[HSE06] monoclinic NbRb3SeSTe2 (Cm): volume = 40.4 Å³ per atom
[MACE-MPA-0 (machine-learned potential)] tetragonal AgTl2Rb3O2S (P-4m2): volume = 31.1 Å³ per atom
[MACE-MPA-0 (machine-learned potential)] monoclinic Zn2Cd3MgTe6 (Cm): volume = 34.1 Å³ per atom
[BEEF-vdW] orthorhombic Ag4Sr2Te3S (Amm2): volume = 27.8 Å³ per atom
[r2SCAN] triclinic ordered Cs0.5Rb0.5Hg (P-1): volume = 45.8 Å³ per atom
[HSE06] ZrO2 (P4/nbm): volume = 11.0 Å³ per atom [experimental value: ZrO2 (P21/c): volume = 11.73 Å³/atom (298 K, diffraction)]
[PBEsol] cubic InAgLaSr (F-43m): volume = 29.0 Å³ per atom
[rev-vdW-DF2] monoclinic AlYI (C2/m): volume = 29.6 Å³ per atom
[PBEsol] monoclinic InAg (P2_1/m): volume = 20.3 Å³ per atom
[PBEsol] monoclinic Zr4HfBN4 (Cm): volume = 12.2 Å³ per atom
[MACE-MPA-0 (machine-learned potential)] monoclinic CuRbO2 (C2/c): volume = 20.5 Å³ per atom [experimental value: CuRbO2 (Cmcm): volume = 19.50 Å³/atom (diffraction)]
[r2SCAN] CsVAs2S7 (C2): volume = 27.7 Å³ per atom
[r2SCAN] K2AuCoO4 (Amm2): volume = 18.3 Å³ per atom
[PET-OMat-S (machine-learned potential)] tetragonal Al4Cu5 (I4/mmm): volume = 13.2 Å³ per atom
[MS-B86bl] orthorhombic SnAg2STe2 (Cmc2_1): volume = 30.3 Å³ per atom
[r2SCAN] tetragonal Zr2LaBaN5 (P4/mmm): volume = 16.3 Å³ per atom
[MACE-MPA-0 (machine-learned potential)] Ga8AlInAs2P8 (C2): volume = 22.0 Å³ per atom
[r2SCAN] orthorhombic GaIn6Mg2 (Immm): volume = 23.8 Å³ per atom
[HSE06] tetragonal CoMo2Nb3 (P4/mmm): volume = 15.7 Å³ per atom
[PET-OMat-S (machine-learned potential)] MgAu8Ga2 (C2/m): volume = 17.7 Å³ per atom
[MACE-MPA-0 (machine-learned potential)] tetragonal HgCdSiSe4 (I-4): volume = 27.8 Å³ per atom
[MS-PBEl] tetragonal cadmium tin arsenide (P-4m2): volume = 28.8 Å³ per atom
[PBEsol] monoclinic GaInS2Se (Cm): volume = 24.3 Å³ per atom
[r2SCAN] tetragonal Cu4Ni2Ca (I4/mmm): volume = 13.3 Å³ per atom